| Crystal | Symmetry | experiment | Theory | Result |
|---|---|---|---|---|
| aluminum fluoride (AlF₃) | Cmmm, no. 65 | AlF3 (R-3c): bulk modulus = 53.06 GPa (powder, 295 K, diamond-anvil X-ray diffraction) | r2SCAN meta-GGA | bulk modulus B 88 GPa |
| MgPt₃Cu₂ | Cmmm, no. 65 | - | r2SCAN meta-GGA | cell volume per atom 14.1 Å^3/atom |